At the r²SCAN+rVV10 level, the point defect Bi_Te (next to 3 Ti) in MoTiSe2Te2 (P3m1) (1 of 8 replaced) shows a D(E) averaged from about 0.4 eV below to about 0.4 eV above E_F of 0.382 states/eV per atom.
According to PBEsol+D3(BJ), ordered AlAs0.25P0.75 (P-43m) (remark: doubtful) has a static dielectric constant ε_0 of 10.6.
At the PBEsol+D3 level, a 2D sheet of ordered Sb2Se0.5Te2.5 (C2/m) (2L) shows an electron affinity (EA) of 4.51 eV.
According to DFT-LDA, GeSb2STe3 (R3m) has a B_0 of 46 GPa.
According to DFT (PBE), the neutral point defect V_C (next to 3 Mo and 3 W) in MoW2C3 (P-6m2) (24-atom supercell) has a D(E) averaged from about 0.4 eV below to about 0.4 eV above E_F of 0.322 states/eV per atom.
At the SevenNet-0 (machine-learned potential) level, ordered Ba0.5Sr0.5Hf0.5Ti0.5O3 (Pmmm) shows a B_0 of 165 GPa.
According to PET-OMat-S+D3(BJ) (machine-learned potential), Nb3NaK2S9 (P3m1) has a maximum phonon frequency at Γ (simulation cell) of 473.9 cm-1.
According to DFT (PBE), SnCdSi2O7 (C2) (remark: doubtful: it includes the strain energy of another functional's geometry) has a ΔE_f of -2.10 eV per atom.
At the r2SCAN meta-GGA level, the neutral point defect V_In in CuAl2-type In2Ag (Ag-rich case, periodic cell with 24 atoms) (remark: doubtful: it includes the strain energy of another functional's geometry) shows a formation enthalpy of 0.74 eV.
According to PET-OMAD-S (machine-learned potential), Mo substituting for Nb (site 2 of 3) in TaNb3C3 (R3m) (under +1.5% of biaxial strain in the (0001) plane (on the ordered crystal's own axes), 1 in 12) has a ΔE_sub of 0.54 eV.
At the MACE-MPA-0 (machine-learned potential) level, the neutral point defect V_N (next to 4 Sc and 2 Y) in Sc4YN5 (I4/m) (40-atom supercell, referenced to the pure elements) shows a formation enthalpy of 2.76 eV.
At the BLYP level, AlScIn2O6 (R3) shows a harmonic mean of the directional hole effective masses of 1.767 m₀.
At the HSE06+D3(BJ) level, a 2D sheet of rhombohedral BiI3 (2L) shows a calculated E_g^dir of 3.156 eV. In experiments on bulk BiI3 (R-3), the smallest direct gap is 1.96 eV (single crystal, spectroscopic ellipsometry).
According to HSE06 hybrid DFT, TiGeO4 (Cmmm) has a calculated band gap of 2.76 eV.
According to DFT (PBEsol), ordered BaSi1.5Ge0.5 (Imm2) has a calculated band gap of 0.00 eV.
According to DFT-LDA, ordered PbS0.8Se0.2 (Immm) (remark: doubtful: the gap is so narrow that the bands may be inverted) has a CBM effective mass of 0.11 m₀.
At the DFT (PBE) level, Lu substituting for Y in YNbO4 (P2/c) (1 in 4) (remark: doubtful: it includes the strain energy of another functional's geometry) shows a ΔE_sub of -0.08 eV.
According to r2SCAN meta-GGA, the hcp Sr(10-10) surface (14.5 Å thin film) has an average nearest-neighbor distance ⟨d_NN⟩ of 4.223 Å, a height difference between the highest and lowest nuclei in the film of 12.24 Å and a min. internuclear distance of 4.183 Å.
At the r2SCAN meta-GGA level, the neutral point defect Li_i in β-MoSi2 (Si-rich case, periodic cell with 27 atoms) shows a formation enthalpy of 4.86 eV.
At the DFT (PBEsol) level, a (001)-oriented slab of AlCo (around 12 Å in thickness, indices relative to the ordered structure's axes, outermost Al exchanged for Ti) shows a D(E) averaged from about 0.2 eV below to about 0.2 eV above E_F of 0.980 states/eV per atom.
According to optB88-vdW, ordered Hf1.5Ti1.5MoN2 (C2) (remark: doubtful: it includes the strain energy of another functional's geometry) has an enthalpy of mixing ΔH_mix from the Imm2 end members Ti3MoN2 and Hf3MoN2 of -0.240 meV per atom.
At the DFT (PBEsol) level, the (100) surface of GaSb (I-4m2) (8.2 Å film) shows an average nearest-neighbor distance ⟨d_NN⟩ of 2.807 Å, a height difference between the highest and lowest nuclei in the film of 5.809 Å and a min. internuclear distance of 2.774 Å.
According to PBE+D3(BJ), Sb2Se2Te (R3m) (under +2% of biaxial strain in the (0001) plane) has an a-axis length of 4.189 Å and a c lattice constant of 28.01 Å. As measured, unstrained Sb2Se2Te (R3m) has a = 4.112, c = 29.495 Å (diffraction).
According to DFT (PBE), vanadium on the Nb site in ordered Ta0.75Nb0.25C (Pm-3m) (1 of 4 replaced) has a ΔE_sub of 0.46 eV.